Li-Ca-Pd-Pb compound Li2Ca3PdPb3 [P-6m2, #187] by DFT (r2SCAN) -> formation energy -0.62 eV/atom
TlAgSe [F-43m] by r2SCAN+rVV10 -> mean atomic volume 25.3 A^3/atom [experiment: TlAgSe (Pnma): volume 25.11 Å³/atom (diffraction)]
Ba2Sc2O5 [Pbam] by DFT (r2SCAN) (remark: without LO-TO splitting) -> top zone-centre optical mode 725 1/cm
palladium copper hydride (PdCuH) [P4/mmm, #123] by DFT (r2SCAN) -> total magnetic moment per atom 0.00 Bohr magnetons per atom
SrGa2AsH2 [C2, #5], no spin by DFT (r2SCAN) -> volumetric mass density 4.45 g/cc, atomization energy per atom 2.95 eV/atom
barium silver oxide (BaAg2O4) [I41/a, #88] by hybrid DFT (HSE06) -> calculated E_gap 2.55 eV
cesium mercury sulfide (Cs2HgS) [P3m1, #156] by r2SCAN+rVV10 -> mean atomic volume 47.5 A^3/atom
indium iodide (InI) [Fm-3m, #225] by optB86b-vdW -> formation energy -0.45 eV/atom [experiment: InI (Cmcm): formation enthalpy -116.3 kJ/mol, or -0.6027 eV/atom (298 K)]
sodium tantalum nitride (NaTaN2) [R-3m, #166] by DFT (r2SCAN) -> mean atomic volume 12.0 A^3/atom
Zn3Sb4O6F6 [I-43m] by DFT (r2SCAN) -> mean atomic volume 14.3 A^3/atom [experiment: volume 14.14 Å³/atom (293 K, diffraction)]
Tm-Zn compound TmZn3 [Pnma, #62] by DFT (r2SCAN) -> mean atomic volume 17.4 A^3/atom
Cd6Ti6TeO20 [P1, #1] by DFT (r2SCAN) -> total magnetic moment per atom 0.00 Bohr magnetons per atom
platinum selenide (PtSe2) [P-3m1, #164] by DFT (r2SCAN) -> total magnetic moment per atom 0.00 Bohr magnetons per atom
calcium manganese zinc arsenide (CaMnZnAs2) [P3m1, #156] by DFT (r2SCAN) -> mean atomic volume 21.2 A^3/atom
La2SnS5 [Pbam] by DFT (r2SCAN) -> formation energy -1.78 eV/atom
Heusler Ru2TiAl by DFT (r2SCAN) -> total magnetic moment per atom 0.00 Bohr magnetons per atom
BiSBr [Pmmn, #59] by DFT (r2SCAN) -> electron effective mass m* 0.22 m_e
LaHg2Zn2 [I4/mmm] by DFT (PBEsol) -> volumetric mass density 10.36 g/cc, total DOS at the Fermi energy 0.69 per eV per atom
Ba2Bi [R-3m], no spin by r2SCAN+rVV10 -> mean atomic volume 61.6 A^3/atom
Sr3Pb5TeBr14 [P21/m] by HSE06+D3 -> mean atomic volume 29.6 A^3/atom
α-MnSe [Fm-3m, #225] by r2SCAN+rVV10 -> calculated E_gap 1.45 eV [experiment: band gap 2.5 eV (NaCl type)]
KVOF4 [P21/c, #14] by r2SCAN+rVV10 -> formation energy -3.09 eV/atom
α-MgH2 [P42/mnm], temperature: 300 by DFT (PBEsol) -> maximum directional κ_lat at T = 300 K from the phonon BTE with PBEsol force constants 35.56 W/mK, average lattice thermal conductivity of the isotopically pure crystal at 300 K (BTE, PBEsol) 31.57 W/mK, PBEsol-BTE ratio of four-phonon to total scattering for heat-transporting modes at T = 300 K 6 %, phonon mean free path at 50% cumulative lattice thermal conductivity at 300 K (BTE, PBEsol) 33.2 nm, a-axis lattice thermal conductivity at 300 K (BTE, PBEsol) 24.74 W/mK, b-axis lattice thermal conductivity κ_lat at 300 K (PBEsol, phonon BTE) 24.74 W/mK
Li-Pd-Sn compound Li2Pd2Sn [R3m, #160] by DFT (r2SCAN) -> a* minus b* in the CIE L*a*b* colour space -7